Simulation summary

crystal, space group, system, theory, result, expt.
ScAsSe2S, "P63/m, hexagonal", -, r2SCAN+rVV10, formation enthalpy -1.09 eV/atom, -
SnPo, "Fm-3m, cubic", (331) surface plane, r2SCAN+rVV10, E_surf 0.42 J/m^2, -
GdFeO3-type BaZrS3, -, -, r2SCAN+rVV10, shear modulus G 36 GPa; Young's modulus 95 GPa, "Young's modulus 84.2 GPa (single crystal, nanoindentation)"
Ba3Zn7O10, "Cmc21, orthorhombic", -, r2SCAN meta-GGA, net magnetic moment μ 0.00 Bohr magnetons per atom, -